crystal & symmetry & method & result & experiment \\
\hline
Ca2IrH5 & I4mm & r²SCAN & density ρ 4.90 g/cc; energy relative to competing phases -59 meV atom⁻¹; atomisation energy per atom 3.59 eV/atom & Ca2IrH5 (fluorite-type metal lattice, Fm-3m): density 4.8 g/cm³ \\
LaCuO3 & Pm-3m & HSE & maximum on-site magnetic moment 0.98 μB; saturation magnetization 0.00 T & - \\
Na4MoFe2As4 & P-42m & r2SCAN+rVV10 & density ρ 4.41 g/cc; atomisation energy per atom 3.38 eV/atom & - \\
CoFe2Se4 & P21/m & r²SCAN & cell volume per atom 23.9 Å3/atom & - \\
SmZn2Al2 & I4/mmm & GGA-PBE & E_f -0.43 eV/atom & - \\
CrBN2 & R-3m & r²SCAN & E_f -0.79 eV/atom & - \\
Na3Bi3O8 & C2/m & r²SCAN & density ρ 6.11 g/cc; energy relative to competing phases 73 meV atom⁻¹; atomisation energy per atom 3.62 eV/atom & - \\
Al2VS4 & P3m1 & r²SCAN & computed band gap 0.00 eV & - \\
Li2HfF6 (lithium hexafluorohafnate) & P-31m & r2SCAN+rVV10 & K0 71 GPa & - \\
NH4IO3 & R3m & r2SCAN+D4 & cell volume per atom 10.4 Å3/atom & - \\
Tl2Pt(CN)4 & P-1 & r²SCAN & density ρ 4.78 g/cc; energy relative to competing phases 204 meV atom⁻¹; atomisation energy per atom 5.24 eV/atom & Tl2Pt(CN)4 (phase not stated): density 5.44 g/cm³ (single crystal, X-ray density from cell volume, orthorhombic, X-ray diffraction) \\
B2 HfPt & Pm-3m & r²SCAN & E_f -1.01 eV/atom & HfPt (Cmcm): formation enthalpy -226 kJ/mol (experimental value quoted from Gachon et al.) \\
PtGeSe & Pca21 & r²SCAN & density ρ 10.33 g/cc; energy relative to competing phases -187 meV atom⁻¹; atomisation energy per atom 4.65 eV/atom & density 10.57 g/cm³ (X-ray density) \\
ThPt2Ge2 & I4/mmm & r²SCAN & density ρ 13.17 g/cc; energy relative to competing phases 91 meV atom⁻¹; atomisation energy per atom 5.91 eV/atom; density of states at the Fermi level 0.45 per eV per atom & - \\
LaCoC2 & Amm2 & r²SCAN & K0 155 GPa & - \\
NaAlTe2 & Pna21 & r2SCAN+rVV10 & E_f -0.79 eV/atom & - \\